When a 2D sheet of Nb$_{2}$PdTe$_{6}$ (in-plane ε$_{xx}$ = ε$_{yy}$ = -1.5%) is calculated with rev-vdW-DF2, the calculated bandgap is 0.00 eV. We ran DFT-PBEsol on orthorhombic Mo$_{2}$WSi$_{6}$ in C222, #21 and found that its ΔE$_{f}$ is -0.51 eV per atom. We ran HSEsol on monoclinic GeSiO$_{4}$ in P2$_{1}$, #4 (ε_[100] = +0.5%, uniaxial) and found that its calculated minimum direct band gap is 6.443 eV. When orthorhombic Rb$_{2}$P$_{3}$ in Fmmm, #69 is calculated with DFT-PBE, the ΔE$_{f}$ is -0.47 eV per atom. We ran DFT-PBEsol on rhombohedral RbSbF$_{6}$ in R$\bar{3}$, #148 (+2.4% biaxial strain in (10$\bar{1}$0), no Poisson relaxation) (remark: doubtful) and found that its directional harmonic mean hole mass ⟨1/m$_{h}$*⟩⁻¹ is 9.033 m0. When hexagonal B$_{6}$N$_{5}$P in P$\bar{6}$m2, #187 is calculated with HSE06@PBE, the calculated minimum direct band gap is 0.683 eV. When FeCoPt in I4mm is calculated with DFT-PBEsol, the net magnetic moment μ is 1.57 μ_B/atom. When orthorhombic MoWTaTi in Cmm2, #35 ((010) biaxial strain, ε = +0.8%) is calculated with PET-OMAD-S (machine-learned potential), the strain energy per atom is 1.487 meV/atom and the mean in-plane normal stress in the tension-positive convention is 1.830 GPa. When monoclinic TaScP$_{2}$Cl$_{2}$ in P2/m, #10 (at a pressure of 4 GPa) is calculated with PBE+D3(BJ), the DOS near E$_{F}$ (about ±0.2 eV) is 0.398 states/eV per atom. When cubic HfNF in F$\bar{4}$3m, #216 is calculated with vdW-DF-C09, the ΔE$_{f}$ is -2.72 eV per atom. We ran PBE+D3(BJ) on HfMoS4 in Pm (+2% biaxial strain in the (001) plane, other dimensions held) and found that its calculated bandgap is 0.00 eV. We ran DFT-PBEsol on cubic TiCo in Pm$\bar{3}$m, #221 (remark: doubtful) and found that its net magnetic moment μ is 0.37 μ_B/atom. In the lab, GaN (wurtzite, P63mc) shows a hole mass of 0.8 m_e. When GaN in P63/mmc is calculated with WC (remark: doubtful), the directional harmonic mean hole mass ⟨1/m$_{h}$*⟩⁻¹ is 1.621 m0. When trigonal GaInPSb in P3m1, #156 is calculated with DFT-PBE, the cell length a is 4.267 Å, the lattice parameter c is 7.162 Å, the ρ$_{calc}$ is 4.958 g/cm³ and the average nearest-neighbor distance is 2.591 Å. When RhCo2 in P-3m1 is calculated with PET-OMat-S (machine-learned potential), the ΔE$_{f}$ is 0.07 eV per atom. We ran DFT-PBE on cubic SnPtInAu in F$\bar{4}$3m, #216 and found that its ΔE$_{f}$ is -0.14 eV per atom. When hexagonal YSeH in P$\bar{6}$m2, #187 ((0001) biaxial strain, ε = +1%) is calculated with PET-OMat-S (machine-learned potential), the strain energy per atom is 2.214 meV/atom and the mean in-plane normal stress in the tension-positive convention is 2.087 GPa. We ran r2SCAN+rVV10 on tetragonal Co$_{2}$Cu$_{2}$Ru in I4/mmm, #139 and found that its net magnetic moment μ is 0.67 μ_B/atom. When orthorhombic AlFeCo$_{2}$ in Cmmm, #65 (67% unlike-species pairs, Cmmm ordering) is calculated with DFT-PBEsol, the volume is 11.2 Å³/atom. When a 2D sheet of Bi$_{2}$SnTe$_{4}$ is calculated with hybrid DFT (HSE06), the calculated bandgap is 1.10 eV. We ran DFT-PBEsol on TaAg in P4/nmm and found that its DOS near E$_{F}$ (about ±0.2 eV) is 0.807 states/eV per atom and its mean magnitude of the group velocity on the Fermi surface is 4.197 10⁵ m/s. In experiments on unstrained WSe2 (2H hexagonal, P63/mmc), a = 3.287, c = 12.983 Å (powder, 300 K, synchrotron XRD). In experiments on unstrained WSe2 (P63/mmc), the density is 9.32 g/cm³. When 2H-WSe$_{2}$ ((0001) biaxial strain, ε = +2.4%) is calculated with PBE+D3(BJ), the cell length a is 3.359 Å, the lattice parameter c is 12.68 Å, the ρ$_{calc}$ is 9.162 g/cm³, the average nearest-neighbor distance is 2.551 Å, the min. W–1NN distance is 2.551 Å and the first-shell W bond distance (max.) is 2.551 Å. We ran DFT (r2SCAN) on a 2D sheet of TiHf$_{3}$S$_{8}$ (in-plane ε$_{xx}$ = ε$_{yy}$ = +2%) and found that its ionization energy is 6.74 eV. When cubic Cr$_{4}$NiMgO$_{8}$ in F$\bar{4}$3m, #216 ((111) biaxial strain, ε = +3.6%) is calculated with DFT-PBEsol (remark: doubtful: a reported test of magnetic order or of stability may not show what is said of it), the highest spin moment of any atom is 2.357 μB.